* zirconium tantalum nitride ZrTaN$_2$ (space group P$\bar{3}$m1), (10$\bar{1}$0) slab, t$_{film}$ = 10.4 Å: PBE work function 4.00 eV
* (10$\bar{1}$0) hcp Pd surface, t$_{film}$ = 11.8 Å: PBEsol work function 5.33 eV [experiment: Pd (Fm-3m): work function = 4.99 eV (Richardson value, thermionic emission)]
* In$_2$Al$_5$ intermetallic (space group R$\bar{3}$m), (11$\bar{2}$0) slab, t$_{film}$ = 4.6 Å: optB88-vdW work function 4.07 eV
* copper bromide CuBr$_2$, neutral copper vacancy in a sheet, supercell size: 36 atoms: r2SCAN (remark: doubtful: the cells may be in different spin or electronic states, so their differences needn't come from the stated change) work function 6.36 eV
* Ir2P, (111) film, about 10 Å thick: PBE work function 4.95 eV
* barium platinum silicide BaPtSi, film with its surfaces parallel to the (001) planes, slab thickness of about 10 Å, surface indexed in the ordered cell: PBE work function 3.01 eV
* (110) rock-salt LuSe surface, t$_{film}$ = 5.9 Å: PBEsol work function 3.24 eV
* PdAg$_2$ intermetallic (space group C2/m), (100) slab, t$_{film}$ = 6.9 Å: PBE work function 4.69 eV
* molybdenum boride MoB$_4$ (space group Immm), (110) slab, t$_{film}$ = 7.6 Å: PBEsol work function 5.10 eV
* TiNb2N3 (space group Cmcm), (010) surface, 22.9 Å film: r2SCAN work function 3.71 eV
* hafnium zirconium titanium nitride HfZrTiN$_3$ (space group Imm2), (010) slab, t$_{film}$ = 4.5 Å: r2SCAN+rVV10 work function 2.88 eV
* (11$\bar{2}$0) ordered W$_{0.5}$Mo$_{0.5}$N surface (space group P3m1), t$_{film}$ = 4.4 Å: PBE work function 3.60 eV
* (001) pyrite-type PdAs$_2$ surface, t$_{film}$ = 12.0 Å: r2SCAN work function 5.11 eV
* (110) Ir surface, t$_{film}$ = 4.1 Å: r2SCAN work function 4.76 eV [experiment: work function = 5.42 eV (fcc, single crystal, (110) face, field emission retarding potential)]
* lanthanum cobalt silicide LaCoSi (space group P4/nmm), (100) slab, t$_{film}$ = 10.0 Å: PBEsol work function 2.99 eV [experiment: LaCoSi (P4/nmm): work function = 2.7 eV]
* Li, film with its surfaces parallel to the (110) planes, around 11 angstroms thick, outermost lithium swapped out for magnesium: PBE work function 3.53 eV
* RuNiSi2 (space group P21), (001) surface, 4.6 Å film: PBEsol work function 4.48 eV
* niobium carbide NbC, film with its surfaces parallel to the (001) planes, around 9 angstroms thick, outermost niobium swapped out for chromium: PBE work function 4.62 eV
* NiH, (001) film, about 7 Å thick: PBE work function 4.84 eV
* (100) GeAs surface (space group I4mm), t$_{film}$ = 9.3 Å: PBE work function 4.80 eV
* (110) GeBiTe$_2$ surface (space group P2/m), t$_{film}$ = 6.2 Å: PBE (remark: doubtful) work function 4.28 eV
* molybdenum thallium telluride Mo$_3$TlTe$_3$ (space group P6$_3$/m), (10$\bar{1}$0) slab, t$_{film}$ = 8.2 Å: PBEsol work function 3.69 eV
* (111) γ′-TiCo$_3$ surface, t$_{film}$ = 6.1 Å: PBEsol work function 4.94 eV
* lead mercury telluride PbHgTe$_2$ (space group P3m1), freestanding sheet, thickness of 2 layers: LDA work function 5.40 eV